Calculated properties

orthorhombic Cu2MgSiS4 [Pmn2_1], substitutional Sb on the Si site (Sb_Si), substitution level 1/4 | DFT (r2SCAN) | calculated max. energy gap near EF: 1.210 eV | calculated energy gap between occupied and unoccupied states: 0.270 eV; vs experimental value: undoped Cu2MgSiS4 (orthorhombic, Pmn21): band gap = 3.2 eV
tetragonal rutile SnO2, substitutional Cr on the Sn site (Cr_Sn), substitution level 1/8 | DFT (r2SCAN) (remark: doubtful) | calculated max. energy gap near EF: 1.169 eV; vs experimental value: undoped SnO2 (P42/mnm): band gap = 3.6 eV (300 K, optical)
rhombohedral BiGaMg2O6 [R3], neutral Ga-site vacancy (V_Ga), supercell size: 40 atoms | DFT (r2SCAN) | calculated max. energy gap near EF: 0.682 eV | calculated energy gap between occupied and unoccupied states: 0.682 eV
CdZnSeTe [I212121] | DFT (PBEsol) | calculated max. energy gap near EF: 0.724 eV | calculated energy gap between occupied and unoccupied states: 0.724 eV
tetragonal GaNaGeO4 [I-4], substitutional Sn on the Ga site (Sn_Ga), substitution level 1/5 | DFT (PBEsol) (remark: doubtful: the moment doesn't fit the electron count, so bands are partly filled on this k-mesh) | calculated max. energy gap near EF: 2.608 eV | calculated energy gap between occupied and unoccupied states: 0.000 eV
LiVF6 [C2/m] | HSEsol | calculated max. energy gap near EF: 4.883 eV | calculated energy gap between occupied and unoccupied states: 4.883 eV
triclinic Hf3Lu4O12 [P-1] | r2SCAN+rVV10 | calculated max. energy gap near EF: 4.995 eV | calculated energy gap between occupied and unoccupied states: 4.995 eV
tetragonal TiSn2O4 [P4_2/mbc], substitutional Mg on the Sn site (Mg_Sn), substitution level 1/8 | r2SCAN+rVV10 | calculated max. energy gap near EF: 1.325 eV | calculated energy gap between occupied and unoccupied states: 1.325 eV; vs experimental value: undoped TiSn2O4 (P42/mbc): band gap = 1.5 eV (powder, surface photovoltage spectroscopy)
ilmenite-type SnCaO3, substitutional P on the O site (P_O), substitution level 1/24 | hybrid DFT (HSE06) | calculated max. energy gap near EF: 1.865 eV | calculated energy gap between occupied and unoccupied states: 1.865 eV | net spin magnetic moment per cell: 1 Bohr magnetons | largest on-site spin moment: 0.497 Bohr magnetons; vs experimental value: undoped SnCaO3 (R-3): band gap = 4.4 eV (powder, optical absorption)
θ-Al2O3 [C2/m], substitutional Re on the Al site (Re_Al) (4-fold site), doped with 4.17% rhenium | HSE12 | calculated max. energy gap near EF: 3.613 eV | calculated energy gap between occupied and unoccupied states: 3.613 eV | net spin magnetic moment per cell: 2 Bohr magnetons | largest on-site spin moment: 1.102 Bohr magnetons; vs experimental value: undoped Al2O3 (θ, C2/m): band gap = 7.4 eV
enargite-type Cu3PS4, substitutional Cr on the Cu site (Cr_Cu) (site 1 of 2), doped with 8.33% chromium | DFT-LDA | calculated max. energy gap near EF: 0.524 eV | calculated energy gap between occupied and unoccupied states: 0.524 eV
Na2Nb2Se3S [P3m1], neutral Na vacancy (next to 3 S and 3 Se), 32-atom cell | hybrid DFT (HSE06) | calculated max. energy gap near EF: 0.765 eV | calculated energy gap between occupied and unoccupied states: 0.000 eV
rhombohedral TlFrCl3 [R-3] | PBE0-1/3 (remark: doubtful) | calculated max. energy gap near EF: 3.425 eV
orthorhombic Pb5SSe2Te2 [Fmm2], substitutional Sb on the Te site (Sb_Te) (site 1 of 2), substitution level 1/6 | hybrid DFT (HSE06) | calculated max. energy gap near EF: 0.434 eV | calculated energy gap between occupied and unoccupied states: 0.000 eV
trigonal Zn3Cd2MgSe6 [P3m1] | DFT (r2SCAN) | calculated max. energy gap near EF: 1.472 eV | calculated energy gap between occupied and unoccupied states: 1.472 eV
triclinic NiNaAsO4 [P-1], neutral interstitial O (O_i), supercell size: 42 atoms | N12-SX | calculated max. energy gap near EF: 4.069 eV | calculated energy gap between occupied and unoccupied states: 4.069 eV | net spin magnetic moment per cell: 12 Bohr magnetons | largest on-site spin moment: 1.726 Bohr magnetons
orthorhombic ordered PbS0.25Se0.75 [Cmmm] | hybrid DFT (HSE06) | calculated max. energy gap near EF: 0.742 eV | calculated energy gap between occupied and unoccupied states: 0.742 eV
Sr2Ca2SbBiO [I4mm] | hybrid DFT (HSE06) | calculated max. energy gap near EF: 1.381 eV | calculated energy gap between occupied and unoccupied states: 1.381 eV
orthorhombic LiK2As [Cmcm], neutral K-site vacancy (V_K), supercell size: 32 atoms | hybrid DFT (HSE06) | calculated max. energy gap near EF: 0.951 eV | calculated energy gap between occupied and unoccupied states: 0.169 eV | largest on-site spin moment: 0.340 Bohr magnetons
Ba2SrPbSe4 [P2/m], neutral Sr-on-Ba antisite (site 1 of 2), 32-atom cell | RS-DDH | calculated max. energy gap near EF: 3.113 eV | calculated energy gap between occupied and unoccupied states: 3.113 eV
trigonal SnGa2ZnO6 [P-3m1], neutral Sn antisite on the Zn site (Sn_Zn), supercell size: 40 atoms | DFT (r2SCAN) | calculated max. energy gap near EF: 1.162 eV | calculated energy gap between occupied and unoccupied states: 0.000 eV
GaInSSe, isolated sheet | DFT (r2SCAN) | calculated max. energy gap near EF: 1.784 eV | calculated energy gap between occupied and unoccupied states: 1.784 eV
stannite-type SnCdCu2Se4, substitutional Au on the Cu site (Au_Cu), substitution level 1/10 | HISS | calculated max. energy gap near EF: 1.102 eV | calculated energy gap between occupied and unoccupied states: 1.102 eV; vs experimental value: undoped SnCdCu2Se4 (stannite, I-42m): band gap = 0.94 eV (direct)
orthorhombic MgB4 [Pnma] | GW (G₀W₀@r2SCAN) | calculated max. energy gap near EF: 0.736 eV | calculated energy gap between occupied and unoccupied states: 0.736 eV
hexagonal Sn6GeO8 [P6_3mc], neutral O-site vacancy (V_O) (site 3 of 4), supercell size: 30 atoms | DD-r2SCANH | calculated max. energy gap near EF: 1.965 eV | calculated energy gap between occupied and unoccupied states: 1.965 eV
tetragonal CoCs3Cl5 [I4/mcm], substitutional Se on the Cl site (Se_Cl) (next to 1 Co), substitution level 1/20 | WC | calculated max. energy gap near EF: 0.497 eV | calculated energy gap between occupied and unoccupied states: 0.185 eV
monoclinic ZrGeO4 [C2/c] | hybrid DFT (HSE06) | calculated max. energy gap near EF: 5.771 eV | calculated energy gap between occupied and unoccupied states: 5.771 eV
triclinic VSc2MgO6 [P1], neutral interstitial vanadium, supercell size: 30 atoms | hybrid DFT (HSE06) | calculated max. energy gap near EF: 2.670 eV | calculated energy gap between occupied and unoccupied states: 2.670 eV | net spin magnetic moment per cell: 6 Bohr magnetons | largest on-site spin moment: 1.605 Bohr magnetons
orthorhombic UBaSi2O8 [Cmcm], neutral O-site vacancy (V_O) (site 2 of 5), supercell size: 24 atoms | DD-r2SCANH (remark: doubtful) | calculated max. energy gap near EF: 2.452 eV
Rb3NaBe2F8 [P-3m1], neutral F vacancy (5-fold site), 28-atom cell | r2SCAN+D4 | calculated max. energy gap near EF: 4.995 eV | calculated energy gap between occupied and unoccupied states: 0.710 eV
half-Heusler ZrPdGe [F-43m] | DD-r2SCANH | calculated max. energy gap near EF: 0.939 eV | calculated energy gap between occupied and unoccupied states: 0.939 eV
Mg2CdHg4Te7 [Cm], neutral Te interstitial, 42-atom cell | B3LYP | calculated max. energy gap near EF: 0.981 eV | calculated energy gap between occupied and unoccupied states: 0.981 eV